First-principles data

rhombohedral B5PAs3Sb (space group R3m, no. 160) by r²SCAN0 -> computed Eg 1.96 eV
monoclinic Na3LiSr2O4 (space group Cm, no. 8) by B3PW91 -> computed Eg 4.72 eV
KNa2P (space group Fm-3m) by DFT-PBEsol -> computed Eg 0.98 eV
tetragonal K2MgCdBi2 (space group P-4m2, no. 115) by DFT-PBEsol -> computed Eg 0.00 eV
Ga2AlAs3 (space group P3m1) by DFT-r2SCAN -> computed Eg 1.24 eV
cubic YAg4Al (space group F-43m, no. 216) by DFT-HSE06 -> computed Eg 0.00 eV
chi-WCo3, +3% (10-10) biaxial strain by DFT-PBEsol -> computed Eg 0.00 eV
BeCdSn2SbAs3 (space group Cm), -3.6% biaxial strain in the (001) plane, other dimensions held by DFT-PBEsol -> computed Eg 0.00 eV
Ba2SH2 (space group P-3m1), at 8 GPa by HISS -> computed Eg 3.38 eV
hexagonal Ti3Ir2NiAl3 (space group P-62m, no. 189), +4.5% (0001) biaxial strain by r²SCAN+rVV10 -> computed Eg 0.00 eV
tetragonal LiAlO2 (space group I-42d, no. 122) by optB88-vdW -> computed Eg 5.21 eV
TiAuAl (space group F-43m) by DFT-HSE06 -> computed Eg 1.11 eV
tetragonal Na3O4F (space group I4/mmm, no. 139) by DFT-r2SCAN -> computed Eg 0.00 eV
orthorhombic Mo2WTiSi4 (space group Pmm2, no. 25) by HSE12 -> computed Eg 0.00 eV
tetragonal Sn2CGe (space group P-4m2, no. 115) by r²SCAN+SOC (remark: doubtful: so small a gap may close between the k-points) -> computed Eg 0.05 eV
Al4SiC4 (space group P63mc), +1.5% uniaxial strain along [11-20] by r²SCAN+D3(BJ)-ATM -> computed Eg 1.30 eV; vs observed: unstrained Al4SiC4 (hexagonal wurtzite-type Al4SiC4, P63mc): band gap = 2.5 eV (phase modulated spectroscopic ellipsometry)
trigonal CdHgZn4Se6 (space group P3m1, no. 156) by DFT-PBEsol -> computed Eg 0.18 eV
tetragonal KMgP (space group P4/nmm, no. 129) by DFT-HSE06 -> computed Eg 2.53 eV
TiMoCAs (space group P63mc) by HSE12+SOC -> computed Eg 0.00 eV
tetragonal K2WOCl5 (space group I4mm, no. 107) by DFT-HSE06 -> computed Eg 0.00 eV
Ta7Mo (space group Cmmm), -2.4% biaxial strain in the (010) plane by DFT-HSE06 -> computed Eg 0.00 eV
trigonal BaCo2F6 (space group P-31m, no. 162), +2.4% strain along the [11-20] axis, no transverse cell relaxation by r²SCAN0 -> computed Eg 6.39 eV
ε-Ag3Sn (space group Pmmn), -0.75% uniaxial strain along [010] by DFT-HSE06 -> computed Eg 0.00 eV; vs observed: unstrained Ag3Sn (Pmmn): band gap = 0 eV (a metal, no gap)
Mg2PbSiAs4 (space group I-4) by HISS -> computed Eg 1.58 eV
monoclinic SbGa3Se4TeS (space group Cm, no. 8) by DFT-HSE06 -> computed Eg 1.45 eV
orthorhombic Ag3Zn5 (space group Cmmm, no. 65) by MVS -> computed Eg 0.00 eV
monoclinic In2HfBr6 (space group C2/m, no. 12) by DFT-HSE06 -> computed Eg 3.44 eV
rhombohedral Pb3SnSe4 (space group R-3m, no. 166), -2% (0001) biaxial strain by DFT-HSE06 (remark: doubtful: the gap is so narrow that the bands may be crossed or inverted) -> computed Eg 0.10 eV
triclinic Ca4AsP11 (space group P1, no. 1) by QSGW -> computed Eg 2.08 eV
monoclinic Ba2SrB2O6 (space group C2/m, no. 12) by r²SCANh -> computed Eg 5.08 eV
hexagonal NbGe (space group P63/mmc, no. 194) by DFT-HSE06 -> computed Eg 0.00 eV
monoclinic LiAuP2 (space group C2/m, no. 12) by DFT-PBEsol (remark: doubtful: the gap is so narrow that the bands may be crossed or inverted) -> computed Eg 0.04 eV